DFT results

* villiaumite (sodium fluoride): PBE G$_{Hill}$ 29.34 GPa, VRH Young's modulus 72.25 GPa, C11 90.75 GPa, C12 21.84 GPa, C44 26.35 GPa [experiment: shear modulus 31.4 GPa, Young's modulus 76 GPa, C11 97 GPa (295 K), C12 24.4 GPa (rock-salt), C44 28.1 GPa (295 K)]
* L12 Ni$_3$Sn: LDA formation energy -0.2 eV/atom [experiment: Ni3Sn (P63/mmc): formation enthalpy -93.8 kJ/mol, or -0.243 eV per atom]